Calculated properties

Task: estimate the PBEsol result for PdNi3 (space group Fm-3m).
Answer: volume 11.7 Å³/atom

Q: What does GFN1-xTB (tight binding) give for GaInP₂ (space group No. 156)?
A: The volume is 24.1 Å³/atom.

Task: estimate the PBEsol result for Zr3Co3Ge2Si (space group P-6).
Answer: volume 14.8 Å³/atom

Q: What does CHGNet 0.3.0 (machine-learned potential) give for t-zirconia (+2% uniaxial deformation along [001])?
A: The volume is 11.9 Å³/atom.
Measurements on unstrained ZrO2 (P42/nmc) find a volume of 11.13 Å³/atom (diffraction).

Task: estimate the r²SCAN result for Ga₂NP (space group No. 6) (+2% (100) biaxial strain).
Answer: volume 16.2 Å³/atom

Q: What does PBE give for Ga₈Co₄Zr (space group No. 139)?
A: The volume is 14.1 Å³/atom.

Task: estimate the SevenNet-l3i5 (machine-learned potential) result for Zn₂HgCdS₄ (space group No. 156) (P3m1 ordered phase, 30% dissimilar pairs).
Answer: volume 23.4 Å³/atom

Task: estimate the PET-OMAD-S (machine-learned potential) result for Ti5Ge3 (space group P63/mcm) (-1% uniaxial strain along [1-100]).
Answer: volume 15.6 Å³/atom
In the lab, unstrained Ti5Ge3 (P63/mcm) shows a volume of 16.06 Å³/atom (diffraction).

Task: estimate the SevenNet-l3i5 (machine-learned potential) result for Cs₄F₂ICl (space group No. 127).
Answer: volume 38.9 Å³/atom

Q: What does MACE-MPA-0 (machine-learned potential) give for WNb₃Si₈ (space group No. 71)?
A: The volume is 14.3 Å³/atom.

Q: What does PET-OMat-S (machine-learned potential) give for hexagonal tungsten disilicide?
A: The volume is 13.6 Å³/atom.
As measured, WSi2 (I4/mmm) has a volume of 13.48 Å³/atom (diffraction).

Task: estimate the MACE-MPA-0 (machine-learned potential) result for Cu₄GeSiO₈ (space group No. 156).
Answer: volume 11.0 Å³/atom

Q: What does GFN1-xTB (tight binding) give for Si (space group Ia-3)?
A: The volume is 20.2 Å³/atom.
Experimentally, Si (Ia-3) has a volume of 18.26 Å³/atom (diffraction).

Q: What does rVV10 give for SnSbCl (space group P3m1)?
A: The volume is 31.5 Å³/atom.

Task: estimate the PBE result for K2ReF4Cl2 (space group P4/mmm) (at 6 GPa).
Answer: volume 17.5 Å³/atom

Task: estimate the PBEsol result for AlInCd₂O₅ (space group No. 194).
Answer: volume 13.1 Å³/atom